When Ca2Mn2Ge2C (C2/m) is calculated with LDA, the magnetization M is 0.33 μ_B/atom.

We ran PBEsol on LaCoNiP2 (I-4m2) and found that its magnetization M is 0.22 μ_B/atom.

When HfFePt2 (P4/mmm) is calculated with rev-vdW-DF2, the magnetization M is 0.47 μ_B/atom.

When Ti2CoGa (F-43m) is calculated with LDA, the magnetization M is 0.48 μ_B/atom.

We ran r2SCAN on ilmenite-type MnGeO3 (R-3) and found that its magnetization M is 0.00 μ_B/atom.

We ran r2SCAN on MgPd3Co2 (P-3m1) and found that its magnetization M is 0.74 μ_B/atom.

When Fe3CoB2 (Fmm2) is calculated with SCAN, the magnetization M is 1.38 μ_B/atom.

We ran WC on Ti4PdAg3 (P4/mmm) (same cell size and shape as Sc4PdAg3) and found that its magnetization M is 0.54 μ_B/atom.

We ran BLYP on CaCrMnP2 (I-4m2) and found that its magnetization M is 0.59 μ_B/atom.

We ran MS-B86bl on MnFe2In (Fm-3m) (remark: not the ground state) and found that its magnetization M is 1.95 μ_B/atom.

We ran PBEsol on LaPdMnGe2 (I-4m2) ((110)-plane biaxial strain: +2%, cell clamped out of plane) and found that its magnetization M is 0.75 μ_B/atom.

We ran r2SCAN on Zr2TiVN4 (I4/mmm) (same cell size and shape as Zr2TiNbN4) (remark: doubtful) and found that its magnetization M is 0.20 μ_B/atom.

We ran LDA+SOC on Fe2Al3 (I4/mmm) and found that its magnetization M is 0.00 μ_B/atom.

We ran PBEsol on VNiPt2 (P4/mmm) and found that its magnetization M is 0.27 μ_B/atom.

When Fe6BSi2 (P-62m) is calculated with PBEsol, the magnetization M is 1.33 μ_B/atom.

When MgMnPt2 (Pmmm) (at 1.5 GPa) is calculated with HSE12, the magnetization M is 0.00 μ_B/atom.

We ran HSE06 on MnPd2PtO6 (Cmmm) (ε_biax = -0.75% in the (001) plane) and found that its magnetization M is 0.50 μ_B/atom.

We ran HISS on VSeBr (P21/m) (at 4 GPa) and found that its magnetization M is 0.67 μ_B/atom.

When MoFe8 (I4/mmm) is calculated with PBEsol (remark: doubtful), the magnetization M is 1.81 μ_B/atom.

When BaVF6 (R-3m) is calculated with AM05+SOC, the magnetization M is 0.12 μ_B/atom.

We ran r2SCAN on SnMn2S6 (P-3m1) and found that its magnetization M is 0.67 μ_B/atom.

When FeRhCoSi (F-43m) (uniaxially strained by +2% along [001], zero transverse strain) is calculated with r²SCAN+rVV10, the magnetization M is 1.40 μ_B/atom.

Experimentally, MnCo2Al (Fm-3m) has a saturation moment per atom of 0.99 μB (polycrystal, 5 K, SQUID magnetometry). We ran PBEsol on MnCo2Al (Fm-3m) and found that its magnetization M is 1.00 μ_B/atom.

We ran r²SCAN+rVV10 on NiWO4 (P2/c) (+2% biaxial strain in the (001) plane) (remark: not the ground state) and found that its magnetization M is 0.33 μ_B/atom.

We ran HSE06 on Pd4NiAu (P4/mmm) (remark: doubtful) and found that its magnetization M is 0.33 μ_B/atom.

When TiReSSe3 (P3m1) is calculated with LDA, the magnetization M is 0.00 μ_B/atom.

When Ir2CoCuAl4 (C222) is calculated with TPSS, the magnetization M is 0.17 μ_B/atom.

When AgErS2 (R-3m) is calculated with PBEsol+SOC, the magnetization M is 0.68 μ_B/atom.

When Cu2MnGeS4 (I-4) is calculated with HSE06, the magnetization M is 0.00 μ_B/atom.

We ran r²SCAN+SOC on Cs2VMnF6 (Fm-3m) and found that its magnetization M is 0.20 μ_B/atom.

When Co4PtNi (P6/mmm) (at 12 GPa) is calculated with LDA, the magnetization M is 1.29 μ_B/atom.

Experimentally, FePt (P4/mmm) has a saturation moment per atom of 1.7 μB (magnetization). When FePt (P4/nmm) is calculated with TM, the magnetization M is 1.57 μ_B/atom.